DFT results

[DFT-PBEsol] MgYZn2In (space group I-4m2, No. 119) (remark: without LO-TO splitting): ω_max(Γ) = 264 cm-1
[DFT-r2SCAN] YLuNbAsO8 (space group I-4m2, No. 119) (remark: without LO-TO splitting): ω_max(Γ) = 921 cm-1
[DFT-HSE06] ScAgZnAl (space group F-43m, No. 216), (001) biaxial strain, ε∥ = +3%, ε⊥ = 0 (remark: without LO-TO splitting): ω_max(Γ) = 218 cm-1
[HSEsol] Mg2La2Pd (space group I4/mmm, No. 139), +3% (001) biaxial strain (remark: without LO-TO splitting): ω_max(Γ) = 213 cm-1
[MACE-MPA-0 (machine-learned potential)] Y2NiAg (space group Amm2, No. 38), shear strain of +2.25% between the [001] and [100] directions (remark: without LO-TO splitting): ω_max(Γ) = 167 cm-1
[r2SCAN+D3(BJ)] InGa5Te3Se3 (space group Cm, No. 8) (remark: without LO-TO splitting): ω_max(Γ) = 293 cm-1
[DFT-r2SCAN] NbIr3 (space group Pm-3m, No. 221), +1.5% (001) biaxial strain (remark: without LO-TO splitting): ω_max(Γ) = 164 cm-1
[DFT-r2SCAN] LuInTa2O8 (space group Cm) (remark: without LO-TO splitting): ω_max(Γ) = 894 cm-1
[DFT-r2SCAN] Fr2CuAgO4 (space group Amm2, No. 38), ε_[100] = +3%, uniaxial (remark: without LO-TO splitting): ω_max(Γ) = 616 cm-1
[DFT-PBEsol] ZrMoN (space group P4/nmm) (remark: without LO-TO splitting): ω_max(Γ) = 562 cm-1
[PET-OMat-S (machine-learned potential)] InB4P5 (space group R3m) (remark: without LO-TO splitting): ω_max(Γ) = 781 cm-1
[SOGGA11] K2NaAuO (space group P4/mmm, No. 123) (remark: without LO-TO splitting): ω_max(Γ) = 274 cm-1
[r2SCAN+D3(BJ)-ATM] CaWO4 (space group P2/c, No. 13) (remark: without LO-TO splitting): ω_max(Γ) = 915 cm-1; vs experimental value: CaWO4 (I41/a): highest zone-centre phonon 911 cm⁻¹ (room-temperature Raman scattering)
[DFT-r2SCAN] Rh2NiSb (space group I4/mmm, No. 139) (remark: without LO-TO splitting): ω_max(Γ) = 224 cm-1
[DFT-PBEsol] Mg2La2Sb2N (space group I4/mmm, No. 139) (remark: without LO-TO splitting): ω_max(Γ) = 399 cm-1
[DFT-PBEsol] Al2ScPd2 (space group C2/m, No. 12) (remark: without LO-TO splitting): ω_max(Γ) = 353 cm-1
[DFT-r2SCAN] CoAuBi3 (space group P21/m, No. 11) (remark: without LO-TO splitting): ω_max(Γ) = 232 cm-1
[DFT-PBEsol] Cs2PbBrI3 (space group Immm), +1.6% biaxial strain in the (001) plane, other dimensions held (remark: without LO-TO splitting): ω_max(Γ) = 92 cm-1
[DFT-r2SCAN] BaSrAg2P2 (space group P-3m1, No. 164), (0001) biaxial strain, ε∥ = -3.6%, ε⊥ = 0 (remark: without LO-TO splitting): ω_max(Γ) = 282 cm-1
[DFT-PBEsol] MgCd2WO6 (space group R3), +1.5% shear strain between [0001] and [11-20] (remark: without LO-TO splitting): ω_max(Γ) = 798 cm-1
[DFT-PBEsol] HfYB4 (space group Pmmm, No. 47) (remark: without LO-TO splitting): ω_max(Γ) = 810 cm-1
[DFT-HSE06] InYO2 (space group R-3m, No. 166) (remark: without LO-TO splitting): ω_max(Γ) = 575 cm-1
[r2SCAN+D3(BJ)] β-GaS, ε_[0001] = +1.5%, uniaxial (remark: without LO-TO splitting): ω_max(Γ) = 367 cm-1; vs experimental value: unstrained GaS (layered hexagonal, P63/mmc): highest zone-centre phonon 359 cm⁻¹ (Raman spectroscopy)
[SevenNet-0 (machine-learned potential)] Cs3OI (space group Pm-3m, No. 221) (remark: without LO-TO splitting): ω_max(Γ) = 95 cm-1